{"formula": "GaAl2N3", "sg": "P3m1", "expt.": "GaAl2N3 (alloy, P63mc): band gap 4.87 eV (film, optical transmittance and reflectance)", "xc": "HSE06@PBE", "theoretical band gap [eV]": 4.33}
{"formula": "rock-salt AgBr", "sg": "Fm-3m", "case": "at 4 GPa", "expt.": "AgBr (NaCl structure, Fm-3m) at ambient pressure: band gap 2.68 eV (indirect, at low temperature)", "xc": "GW (G₀W₀@PBE)", "theoretical band gap [eV]": 1.72}
{"formula": "gallium-I", "case": "uniaxial strain ∥ [100]: -1%", "expt.": "unstrained Ga (Cmce): band gap 0 eV (a metal, no gap)", "xc": "r²SCAN", "theoretical band gap [eV]": 0.00}
{"formula": "ZrMo", "sg": "Pm-3m", "case": "on the lattice of TiMo", "xc": "optB88-vdW", "theoretical band gap [eV]": 0.00}